First-principles data

formula; space group; system; functional; remark; result; expt.
RbCu₃S₂; C2/m; conduction electrons; r2SCAN with spin–orbit coupling; The undoped crystal's own electrons and holes change the coefficient by 10 μV/K or more up to 10¹⁸ per cm³ at 900 K, and the second set's often at heavier doping and lower temperature too. Those values hang on the gap, and on giving electrons and holes the same relaxation time. r2SCAN usually makes a gap too narrow. HSE06 gives these bands a gap of 1.54 eV; "thermoelectric power (TEP) at 600 K with doping of 1e+18 per cubic centimetre -430 μV/K; thermoelectric power (TEP) at 600 K with doping of 1e+19 per cubic centimetre -239 μV/K; thermoelectric power (TEP) at 600 K with doping of 1e+20 per cubic centimetre -91 μV/K"; -
IrSiS; P21/c; -; HSE06 with spin–orbit coupling; -; Seebeck coefficient S of the undoped material at 900 K 340 μV/K; -
Nb₂Co₂AlSb; I-42d; calculated at 300 K; r²SCAN; -; "third-order force as a percentage of the second-order force for classical thermal displacements 11; percentage of the inverse lifetime of heat-carrying phonons due to four-phonon collisions 2; percent of lattice heat conduction due to interband phonon tunneling 2"; -
Ba₅Se₄S; Immm; calculated at 300 K; r2SCAN+rVV10; -; "frequency below which phonons contribute 50% of κL in 100 nm grains 59 cm⁻¹; frequency below which phonons contribute 90% of κL in 100 nm grains 97 cm⁻¹"; -
LaHfTaO₆; P-31c; -; r²SCAN; -; "vibrational free energy F_vib at T = 50 K 63 meV atom⁻¹; vibrational free energy F_vib at T = 100 K 60 meV atom⁻¹; vibrational free energy F_vib at T = 200 K 49 meV atom⁻¹; vibrational free energy F_vib at T = 298 K 30 meV atom⁻¹; vibrational free energy F_vib at T = 600 K -64 meV atom⁻¹; vibrational free energy F_vib at T = 1000 K -245 meV atom⁻¹"; -
Mg3WN3; Cmcm; -; r²SCAN; -; "Mg-projected mean phonon frequency 308 cm⁻¹; W-projected mean phonon frequency 147 cm⁻¹; N-projected mean phonon frequency 518 cm⁻¹"; -
LaSc₃S₆; P2₁/m; conduction electrons; r2SCAN with spin–orbit coupling; The undoped crystal's own electrons and holes change the coefficient by 10 μV/K or more up to 10¹⁸ per cm³ at 900 K, and the second set's often at heavier doping and lower temperature too. Those values hang on the gap, and on giving electrons and holes the same relaxation time. r2SCAN usually makes a gap too narrow. HSE06 gives these bands a gap of 1.45 eV; "thermoelectric power (TEP) at 300 K with doping of 1e+18 per cubic centimetre -476 μV/K; thermoelectric power (TEP) at 300 K with doping of 1e+19 per cubic centimetre -281 μV/K; thermoelectric power (TEP) at 300 K with doping of 1e+20 per cubic centimetre -110 μV/K; thermoelectric power (TEP) at 300 K with doping of 1e+21 per cubic centimetre -16 μV/K"; -
Rb3Au3Sb2; R-3m; -; r2SCAN+rVV10; without LO-TO splitting; top zone-centre optical mode 188 cm⁻¹; -
OsSbTe; P21/c; -; r²SCAN; -; "rms displacement of Te along the a axis at 298 K 0.059 Å; rms displacement u_rms of Te along [010] at T = 298 K 0.057 Å; rms thermal displacement of Te atoms parallel to c at 298 K 0.058 Å"; -
ZnGa2Te3S; P1; electrons; HSE06 with spin–orbit coupling; -; "(S²σ/τ)_max at T = 300 K subject to abs(S) ≥ 100 μV/K 2.1 ×10¹⁰ W/(m K² s); (S²σ/τ)_max at T = 600 K subject to abs(S) ≥ 100 μV/K 17 ×10¹⁰ W/(m K² s); (S²σ/τ)_max at T = 900 K subject to abs(S) ≥ 100 μV/K 44 ×10¹⁰ W/(m K² s)"; -
double perovskite Sr₂YbNbO₆; -; calculated at 600 K; r²SCAN; -; "median mean free path of heat carriers 11 nm; median heat-carrier speed 2.8 km s⁻¹; median phonon lifetime (heat-carrying modes) 3.5 ps"; -
AlPS4; I222; at 300 K; r2SCAN+rVV10; -; "a-axis lattice thermal conductivity 19 W m-1 K-1; κph ∥ b 0.70 W m-1 K-1; c-axis lattice thermal conductivity 0.97 W m-1 K-1"; -
CrZrO4; P2/c; -; r2SCAN+U; -; "Cr-projected mean phonon frequency 328 cm⁻¹; Zr-projected mean phonon frequency 208 cm⁻¹; O-projected mean phonon frequency 462 cm⁻¹"; -
α-TeO₂; -; -; r²SCAN; -; "phonon frequency ω of the mode with the highest Raman intensity 642 cm⁻¹; percent of the area under the Raman spectrum due to the strongest band 29; absolute Raman scattering efficiency of the strongest line 1300 ×10⁻⁹ per cm per sr; differential Raman cross section per unit volume summed over all lines 4700 ×10⁻⁹ per cm per sr; ⟨ε∞⟩ 5.01"; electronic permittivity = 5.38 (alpha, tetragonal paratellurite, single crystal, along c, 300 K, FT-IR reflectance)
CsIO3; R3m; holes; r2SCAN with spin–orbit coupling; -; "thermoelectric power (TEP) at 900 K with doping of 1e+18 per cubic centimetre 685 μV/K; thermoelectric power (TEP) at 900 K with doping of 1e+19 per cubic centimetre 487 μV/K; thermoelectric power (TEP) at 900 K with doping of 1e+20 per cubic centimetre 294 μV/K; thermoelectric power (TEP) at 900 K with doping of 1e+21 per cubic centimetre 133 μV/K"; -
Sr₂MnHfS₅; Cmc2₁; calculated at 600 K; r²SCAN; -; "third-order force as a percentage of the second-order force for classical thermal displacements 27; percentage of the inverse lifetime of heat-carrying phonons due to four-phonon collisions 17; percent of lattice heat conduction due to interband phonon tunneling 31"; -
1T-RhTe₂; -; -; r²SCAN; -; maximum phonon energy 24 meV; -
pyrochlore Sm₂Zr₂O₇; -; -; r²SCAN; -; "first-neighbor distance r(Zr–O) 2.09 Å; first-neighbor distance r(Sm–O) 2.30 Å"; -
A-type Pm₂O₃; -; calculated at 300 K; r²SCAN; -; "frequency below which phonons contribute 50% of κL in 100 nm grains 92 cm⁻¹; frequency below which phonons contribute 90% of κL in 100 nm grains 345 cm⁻¹"; -
TiO; P-62m; -; r2SCAN+U; -; "mean linear CTE at 300 K 8.9 ppm/°C; mean coefficient of linear thermal expansion from 300 to 1000 K 10.9 ppm/°C; coefficient of thermal expansion at 300 K in the full quasiharmonic approximation 9.3 ppm/°C; electronic component αe of the coefficient of thermal expansion 0.1 ppm/°C; Grüneisen parameter γ at 300 K 1.63; thermal pressure slope αV·KT at 300 K 4.8 MPa/K"; TiO (NaCl type, Fm-3m): linear thermal expansion coefficient = 12.3 10⁻⁶/K
CaGeSeO6; P-31c; -; r²SCAN; -; "average self-force constant of Ca 116 N/m; average self-force constant of Ge 469 N/m; average self-force constant of Se 707 N/m; average self-force constant of O 271 N/m"; -
WSeS; P-3m1; conduction electrons; r2SCAN with spin–orbit coupling; The undoped crystal's own electrons and holes change the coefficient by 10 μV/K or more up to 10¹⁸ per cm³ at 900 K, and the second set's often at heavier doping and lower temperature too. Those values hang on the gap, and on giving electrons and holes the same relaxation time. r2SCAN usually makes a gap too narrow. HSE06 gives these bands a gap of 1.33 eV; "thermoelectric power (TEP) at 300 K with doping of 1e+18 per cubic centimetre -573 μV/K; thermoelectric power (TEP) at 300 K with doping of 1e+19 per cubic centimetre -376 μV/K; thermoelectric power (TEP) at 300 K with doping of 1e+20 per cubic centimetre -189 μV/K; thermoelectric power (TEP) at 300 K with doping of 1e+21 per cubic centimetre -63 μV/K"; -
SrCaZnAs₂; Cmc2₁; conduction electrons; HSE06 with spin–orbit coupling; -; (S²σ/τ)_max at T = 900 K subject to abs(S) ≥ 100 μV/K 22 ×10¹⁰ W/(m K² s); -
alpha-ZnP₂; P4₃2₁2; -; r²SCAN; -; "pressure shift rate of the highest-frequency vibrational mode 5.3 cm-1/GPa; mode Grüneisen parameter γ(ω_max) 0.86; lowest mode Grüneisen constant from 50 cm-1 upwards -0.3; B0 77 GPa"; bulk modulus = 63.6 GPa (single crystal, ultrasonic velocities)
alpha-V₃S; -; calculated at 600 K; r²SCAN; "metallic, and in good metals electrons carry most of the heat; by r2SCAN, their part is 3.9 W/(m K) at 300 K; the lattice part leaves out scattering by electrons, so may be too high"; "phonon thermal conductivity 5.2 W m-1 K-1; monoisotopic lattice thermal conductivity 5.2 W m-1 K-1; lattice thermal conductivity at a grain size of 100 nm 3.8 W m-1 K-1; lattice component of thermal diffusivity 1.6 mm²/s; constant-volume volumetric heat capacity ρc_v 3.20 MJ/(m³ K); heat-capacity-weighted relative anharmonic linewidth (% of phonon frequency) 1.9"; -
Er3O2F5; Pnma; -; r²SCAN; -; "Er RMS displacement per axis at 0 K 0.029 Å; O RMS displacement per axis at 0 K 0.051 Å; F RMS displacement per axis at 0 K 0.061 Å"; -
Cu₂ZnSnTe₂Se₂; C2; conduction electrons; r2SCAN with spin–orbit coupling; The undoped crystal's own electrons and holes change the coefficient by 10 μV/K or more up to 10¹⁹ per cm³ at 300 K, up to 10¹⁹ at 600 K and up to 10²⁰ at 900 K, and the second set's often at heavier doping and lower temperature too. Those values hang on the gap, and on giving electrons and holes the same relaxation time. r2SCAN usually makes a gap too narrow. HSE06 gives these bands a gap of 0.50 eV; "thermoelectric power (TEP) at 600 K with doping of 1e+18 per cubic centimetre -76 μV/K; thermoelectric power (TEP) at 600 K with doping of 1e+19 per cubic centimetre -107 μV/K; thermoelectric power (TEP) at 600 K with doping of 1e+20 per cubic centimetre -115 μV/K; thermoelectric power (TEP) at 600 K with doping of 1e+21 per cubic centimetre -44 μV/K"; -
Ba₂GeTe₂F₂; P-4m2; -; r2SCAN and r2SCAN+rVV10; -; "electronic contribution to the dielectric constant 6.47; ε0 − ε∞ 9.76; optical index n 2.54; birefringence 0.446; reflectance in the transparent region below the gap 0.190; clamped-ion polarisability 31.1 Å³ per formula unit"; -
BiInTeO₆; P-31c; calculated at 300 K; r²SCAN; -; "third-order force as a percentage of the second-order force for classical thermal displacements 14; percentage of the inverse lifetime of heat-carrying phonons due to four-phonon collisions 8; percent of lattice heat conduction due to interband phonon tunneling 8"; -
CrPSeS₃; C2/m; -; r2SCAN+rVV10 and PBEsol+U; -; static εr 9.6; -
α-SnSe; -; calculated at 300 K; r2SCAN+rVV10; -; "intragranular κ_lat along the a axis (grain size 100 nm) 0.72 W m-1 K-1; grain-interior phonon thermal conductivity parallel to b at 100 nm grain size 2.4 W m-1 K-1; lattice thermal conductivity along the c axis within a single 100 nm grain 1.1 W m-1 K-1"; -
Ba₂ScVO₆; Fm-3m; -; r²SCAN; -; "Ba-projected mean phonon frequency 113 cm⁻¹; Sc-projected mean phonon frequency 252 cm⁻¹; V-projected mean phonon frequency 289 cm⁻¹; O-projected mean phonon frequency 376 cm⁻¹"; -